Simulation summary

TiV3O8 [Cmmm] | SevenNet-0 (machine-learned potential) | volume: 10.5 Å³/atom
Ta3WC4 [C2/c], -0.8% uniaxial strain along [100] | PET-MAD-S 1.6 (machine-learned potential) | volume: 10.9 Å³/atom
tetragonal ordered Hf$_{0.8}$Zr$_{0.2}$N [I4/mmm, #139], (001)-plane biaxial strain: +2% | r2SCAN | volume: 12.0 Å³/atom
trigonal Ti$_3$Ta$_5$C$_4$ [P3m1, #156], (0001)-plane biaxial strain: -2% | PET-OMat-S (machine-learned potential) | volume: 13.2 Å³/atom
awaruite (Ni$_3$Fe), uniaxial strain ε = +0.5% along [001] | LDA | volume: 10.3 Å³/atom; vs lab value: unstrained Ni3Fe (Pm-3m): volume 11.14 Å³/atom (diffraction)
Li2Gd2FeGa8 [I4/mmm] | PBE+U | volume: 18.1 Å³/atom
Ba2ZrSnO6 [P4/mmm], -2% uniaxial strain along [001] | PBEsol | volume: 14.3 Å³/atom
Ga2CS [P3m1], +2.4% biaxial strain in the (10-10) plane | PET-MAD-S 1.6 (machine-learned potential) | volume: 16.6 Å³/atom